{"formula": "Cu3Au-type TiPt₃", "xc": "PET-OMat-S (machine-learned potential)", "cell volume per atom [Å³/atom]": 15, "experiment": "volume 14.80 Å³/atom (diffraction)"}
{"formula": "TiGeSi", "sg": "Fdd2, #43", "case": "(010) face, 10.7 Å film", "xc": "GGA-PBE", "electron work function [eV]": 3.7}
{"formula": "MgAl₃B₈", "sg": "P6/mmm, #191", "xc": "SCAN", "remark": "doubtful", "N(E) within ~0.4 eV of E_F [states/eV per atom]": 0.111}
{"formula": "elemental manganese", "sg": "Fm3̄m, #225", "case": "(001) face, 7.0 Å film", "xc": "GGA-PBE", "remark": "doubtful", "calculated VBM–CBM gap [eV]": 0.0, "experiment": "bulk Mn (β, P4132): band gap 0 eV (metallic, no gap)"}